DFT results

Compound	Symmetry	Case	Functional	Remark	Result	measured
Sc3In2N5	C2/m	-0.5% uniaxial strain along [001]	DFT-PBE	doubtful: the differences between the cells may be largely numerical noise or rounding	directionally averaged hole effective mass (harmonic mean) 0.489 m_e	-
SrWO3	Pm-3m	-	DFT-PBEsol	-	average volume per atom 12.5 Å^3/atom	-
Pt3PdGeSi3	Pm	-3% biaxial strain in the (010) plane	PET-OMAD-S (machine-learned potential)	-	average volume per atom 14.8 Å^3/atom	-
Al₄AsN₂P	I4̄2m	-	DFT-PBEsol	-	DOS near E_F (about ±0.2 eV) 0.191 states/eV per atom	-
ordered In₀.₇₅Ga₀.₂₅Sb₀.₂₅As₀.₇₅	R3m	(0001) plane strained biaxially by -1%	DFT (LDA)	-	E(ε) − E(0) 2.191 meV/atom; half-trace of the in-plane stress tensor (compression negative) -1.283 GPa	-
rhombohedral AlBiO₃	-	(0001) plane strained biaxially by -0.75%	PET-OMAD-S+D3(BJ) (machine-learned potential)	-	average volume per atom 10.6 Å^3/atom	-
Bi₂PbY	P4/mmm	-	DFT-PBEsol	-	average volume per atom 28.7 Å^3/atom	-
HfGeO4	Pnc2	-	SevenNet-0 (machine-learned potential)	-	average volume per atom 10.9 Å^3/atom	HfGeO4 (I41/a): volume = 10.34 Å³/atom (diffraction)